Calculated properties

uzonite (As4S5), at 1 GPa; r2SCAN+D3(BJ); lattice parameter along the a axis 7.026 Å; b lattice parameter 7.911 Å; lattice parameter c 7.867 Å; mass density 3.561 g/cm^3; mean nearest-neighbor separation 2.250 Å; d_min(As–first shell) 2.243 Å [expt.: As4S5 (P21/m): a = 7.973, b = 8.096, c = 7.148 Å (single crystal, single-crystal X-ray diffraction, on the paper's own axes); As4S5 (uzonite, P21/m) at ambient pressure: density 3.385 g/cm³]